Calculated properties

In the lab, unstrained SrRuO3 (Pnma) shows a volume of 12.08 Å³/atom (diffraction). GGA-PBE gives SrRuO3 (I4/mcm) (+3% uniaxial strain along [001]) an average volume per atom of 13 Å³ per atom.

PET-OMat-S (machine-learned potential) gives Ti2Ru4NiAl3 (P4mm) an average volume per atom of 14 Å³ per atom.

PET-OMAD-S (machine-learned potential) predicts that ZnAl7 (P4/mmm) has an average volume per atom of 16 Å³ per atom.

rigid-ion Morse (force field) predicts that ordered Ge0.5Si0.5O2 (P6_3, no. 173) (at 9 GPa) has an average volume per atom of 15 Å³ per atom.

GGA-PBEsol predicts that BiTe3 (R3m, no. 160) has an average volume per atom of 31 Å³ per atom.

GGA-PBEsol gives GaAlO3 (R32, no. 155) an average volume per atom of 9 Å³ per atom.

r²SCAN predicts that ordered Hf0.75Zr0.25O2 (C222, no. 21) has an average volume per atom of 14 Å³ per atom.

GGA-PBE gives ordered Ag3OCl0.5I0.5 (P4/mmm, no. 123) an average volume per atom of 19 Å³ per atom.

rev-vdW-DF2 predicts that ordered Mo0.25W0.75Te2 (Imm2, no. 44) (-0.75% uniaxial strain along [001]) has an average volume per atom of 25 Å³ per atom.

PET-OMAD-S (machine-learned potential) gives BaSrHfSnO6 (Pmmm, no. 47) an average volume per atom of 14 Å³ per atom.

PET-OMat-S (machine-learned potential) gives CrFeAl2Ge2 (P-4m2, no. 115) (+1% biaxial strain in the (100) plane) an average volume per atom of 15 Å³ per atom.

MACE-MPA-0 (machine-learned potential) predicts that ordered TiSi0.5Ge0.5N2O (P1, no. 1) (-0.5% biaxial strain in the (001) plane) has an average volume per atom of 15 Å³ per atom.

In the lab, HgS (F-43m) shows a volume of 25.05 Å³/atom (diffraction). Stillinger-Weber (force field) predicts that mercury(II) sulfide (P6_3mc, no. 186) has an average volume per atom of 25 Å³ per atom.

PBE+D3 predicts that ordered In0.25Ga0.5Al0.25Sb (Pm, no. 6) has an average volume per atom of 31 Å³ per atom.

GGA-PBEsol gives MnBO3 (R-3) an average volume per atom of 9 Å³ per atom.

SevenNet-l3i5 (machine-learned potential) gives NdZn2Si2 (I4/mmm, no. 139) (at 8 GPa) an average volume per atom of 17 Å³ per atom.

vdW-DF-cx gives HfSeTe (P2/m, no. 10) (-1.2% uniaxial strain along [100]) an average volume per atom of 27 Å³ per atom.

r²SCAN predicts that YInN2 (P4/mmm, no. 123) has an average volume per atom of 14 Å³ per atom.

As measured, GeO2 (P42/mnm) at ambient pressure has a volume of 9.23 Å³/atom (diffraction). PET-OMAD-S (machine-learned potential) predicts that rutile GeO2 (P42/mnm) (at 4 GPa) has an average volume per atom of 9 Å³ per atom.

GGA-PBEsol gives Hf4C3N (R-3m) (-1.2% biaxial strain in the (11-20) plane) an average volume per atom of 12 Å³ per atom.

PET-OMat-S (machine-learned potential) predicts that CuScSe2 (I-42d, no. 122) has an average volume per atom of 25 Å³ per atom.

Measurements on VN (Fm-3m) find a volume of 8.79 Å³/atom (diffraction). GGA-PBE gives rock-salt vanadium(III) nitride an average volume per atom of 9 Å³ per atom.

MACE-MPA-0 (machine-learned potential) gives Fe3SSe2 (P63/mmc) (remark: doubtful: it relaxed to a cell whose proportions differ from the given one's by over 8%) an average volume per atom of 18 Å³ per atom.

GGA-PBEsol predicts that GeSi4 (R-3m) has an average volume per atom of 21 Å³ per atom.

rev-vdW-DF2 gives HfSnS4 (P-3m1, no. 164) an average volume per atom of 22 Å³ per atom.

GGA-PBE gives SnHf5N8 (F-43m, no. 216) an average volume per atom of 13 Å³ per atom.

Stillinger-Weber (force field) gives ordered CdS0.5Se0.5 (P3m1, no. 156) (+1.5% uniaxial strain along [0001]) an average volume per atom of 26 Å³ per atom.

GGA-PBE predicts that Ga3SbS4 (I4/mmm, no. 139) (-4.5% biaxial strain in the (001) plane) has an average volume per atom of 19 Å³ per atom.

PET-OMAD-S+D3(BJ) (machine-learned potential) gives In2GaAsSb2 (Imm2, no. 44) an average volume per atom of 29 Å³ per atom.

When MgSiO3 (Pbca) is measured, the volume is 10.42 Å³/atom (diffraction). PW91 gives high-temperature clinoenstatite (MgSiO3) (C2/c) an average volume per atom of 11 Å³ per atom.

GGA-PBE predicts that SnSi2 (P6/mmm, no. 191) has an average volume per atom of 21 Å³ per atom.

PET-OMAD-S (machine-learned potential) predicts that GaAlAs2 (Pmc21) has an average volume per atom of 23 Å³ per atom.